[GGA-PBEsol] KBO2 in I-42d: V/N = 9.9 Å3/atom; vs experiment: KBO2 (R-3c): volume 14.37 Å³/atom (diffraction)
[GFN1-xTB (tight binding)] W2Mo2S7Se in P3m1 (remark: doubtful: it relaxed to a cell whose proportions differ from the given one's by over 8%): V/N = 17.5 Å3/atom
[HSE06+D3] alpha-As2Te3, +1% biaxial strain in the (001) plane: V/N = 28.9 Å3/atom; vs experiment: unstrained As2Te3 (C2/m): volume 28.47 Å³/atom (diffraction)
[LDA] ZnSe in Fm-3m: V/N = 17.8 Å3/atom; vs experiment: ZnSe (F-43m): volume 22.76 Å³/atom (diffraction)